First-principles data

[r2SCAN] MgGa2Se2Te2 (C2), Li replacing Mg (Li_{Mg}), substituted fraction x = 1/5: lattice constant a = 8.242 Å, lattice constant b = 11.32 Å, lattice constant c = 5.897 Å, mean distance from the doped site to its 4 nearest neighbours = 2.657 Å, change in volume per atom = -0.528 %
[r2SCAN] YPt6Ga (P4/mmm), Cu replacing Pt (Cu_{Pt}) (next to 2 Ga, 8 Pt and 2 Y), substituted fraction x = 1/24: lattice constant a = 4.034 Å, lattice constant c = 7.873 Å, mean distance from the doped site to its 12 nearest neighbours = 2.783 Å, change in volume per atom = -0.428 %
[r2SCAN] InGaAl2P4 (Amm2), Ti substituting for In, 1 in 4: lattice constant a = 3.912 Å, lattice constant b = 7.886 Å, lattice constant c = 11.18 Å, mean distance from the doped site to its 4 nearest neighbours = 2.429 Å, change in volume per atom = -0.668 %
[PBEsol] Cr3Ru (P4/mmm), Cu replacing Cr (Cu_{Cr}) (13-fold site), substituted fraction x = 1/24: lattice constant a = 2.840 Å, lattice constant c = 5.847 Å, mean distance from the doped site to its 13 nearest neighbours = 2.622 Å, change in volume per atom = -0.198 %
[r²SCAN+D3(BJ)] Hg6SSe5 (C2), I replacing Se (I_{Se}) (site 2 of 3), substituted fraction x = 1/15: lattice constant a = 7.437 Å, lattice constant b = 4.333 Å, lattice constant c = 19.72 Å, mean distance from the doped site to its 2 nearest neighbours = 2.908 Å, change in volume per atom = 1.440 %
[r2SCAN] Sr2Ti2Sb2OF2 (I4/mmm), S substituting for Sb, 1 in 8: lattice constant a = 4.090 Å, lattice constant c = 20.80 Å, mean distance from the doped site to its 4 nearest neighbours = 2.642 Å, change in volume per atom = -1.643 %
[r2SCAN] LaPt2B (P3212), Sr replacing La (Sr_{La}), substituted fraction x = 1/9: lattice constant a = 5.572 Å, lattice constant c = 7.920 Å, mean distance from the doped site to its 14 nearest neighbours = 3.160 Å, change in volume per atom = -0.338 %
[r2SCAN] PbSnSSe (P2/m), In replacing Pb (In_{Pb}) (next to 4 S and 2 Se), substituted fraction x = 1/8 (remark: doubtful: the cells may differ in a second way, such as a distortion that only some of them made, so their differences needn't come from the stated change): lattice constant a = 7.325 Å, lattice constant b = 4.250 Å, lattice constant c = 7.408 Å, mean distance from the doped site to its 6 nearest neighbours = 3.073 Å, change in volume per atom = 0.532 %
[PBEsol] Ge7C (Imm2), Mn replacing Ge (Mn_{Ge}) (site 5 of 7), substituted fraction x = 1/28: lattice constant a = 3.758 Å, lattice constant b = 24.80 Å, lattice constant c = 6.682 Å, mean distance from the doped site to its nearest neighbour = 1.975 Å, change in volume per atom = -1.258 %
[r2SCAN] face-centered cubic Co, substitutional Cd impurity (Cd_{Co}), substituted fraction x = 1/27: lattice constant a = 3.546 Å, mean distance from the doped site to its 12 nearest neighbours = 2.582 Å, change in volume per atom = 2.716 %
[r2SCAN] In2GaAlTe4 (I-42m), Cd substituting for In, 1 in 8: lattice constant a = 8.512 Å, lattice constant c = 6.781 Å, change in volume per atom = -1.396 %
[r2SCAN] TiRuRhZn (P4mm): lattice constant a = 3.057 Å, lattice constant c = 5.946 Å
[HSE06] HfSi2C3 (Imm2): lattice constant a = 3.206 Å, lattice constant b = 9.866 Å, lattice constant c = 4.552 Å, density = 6.243 g/cm³, mean distance to the nearest neighbour = 1.926 Å, shortest distance between two atoms = 1.880 Å
[HSE06+D3] Sb2SSeTe (Pm): lattice constant a = 7.156 Å, lattice constant b = 4.047 Å, lattice constant c = 10.08 Å, density = 5.601 g/cm³, mean distance to the nearest neighbour = 2.693 Å, β of the conventional cell = 101.6 °
[r2SCAN] PtNi3 (Cmmm), Ga substituting for Pt, 1 in 8: lattice constant a = 5.122 Å, lattice constant b = 10.27 Å, lattice constant c = 3.594 Å, mean distance from the doped site to its 12 nearest neighbours = 2.552 Å, change in volume per atom = -0.597 %
[r2SCAN] In6P5As (Pm), Sn substituting for As, 1 in 4: lattice constant a = 7.308 Å, lattice constant b = 4.198 Å, lattice constant c = 10.34 Å, mean distance from the doped site to its 4 nearest neighbours = 2.732 Å, change in volume per atom = 0.951 %
[r2SCAN] Sn5Ge2Si3 (Imm2): lattice constant a = 4.253 Å, lattice constant b = 4.276 Å, lattice constant c = 30.47 Å
[r2SCAN] FrAsH (C2/m): lattice constant a = 12.37 Å, lattice constant b = 5.808 Å, lattice constant c = 5.218 Å
[HSE06] Rb2AgPS4 (P-1): lattice constant a = 6.710 Å, lattice constant b = 6.988 Å, lattice constant c = 11.15 Å, density = 3.196 g/cm³, mean distance to the nearest neighbour = 2.435 Å, shortest distance between two atoms = 2.025 Å [measured: a = 6.6, b = 6.856, c = 10.943 Å (on the paper's own axes)]
[r2SCAN] IrB (P4/nmm): lattice constant a = 2.861 Å, lattice constant c = 5.219 Å, density = 15.78 g/cm³, mean distance to the nearest neighbour = 2.074 Å, shortest distance between two atoms = 2.023 Å
[r2SCAN] Sn4Ge3Si5 (P3m1), As replacing Si (As_{Si}) (site 5 of 5), substituted fraction x = 1/15: lattice constant a = 4.170 Å, lattice constant c = 20.44 Å, mean distance from the doped site to its 4 nearest neighbours = 2.593 Å, change in volume per atom = 0.774 %
[r2SCAN] delafossite ScCuO2 (R-3m), Cr replacing Sc (Cr_{Sc}), substituted fraction x = 1/7: lattice constant a = 3.180 Å, lattice constant c = 17.04 Å, mean distance from the doped site to its 6 nearest neighbours = 2.020 Å, change in volume per atom = -2.149 %
[r2SCAN] Ba3Mg4Zn4 (I-42m), Sr substituting for Ba, 1 in 9: lattice constant a = 8.636 Å, lattice constant c = 8.555 Å, mean distance from the doped site to its 8 nearest neighbours = 3.474 Å, change in volume per atom = -0.746 %
[PBEsol] MnCo4Al5 (P4/mmm): lattice constant a = 2.819 Å, lattice constant c = 14.45 Å, density = 6.153 g/cm³, mean distance to the nearest neighbour = 2.452 Å, shortest distance between two atoms = 2.442 Å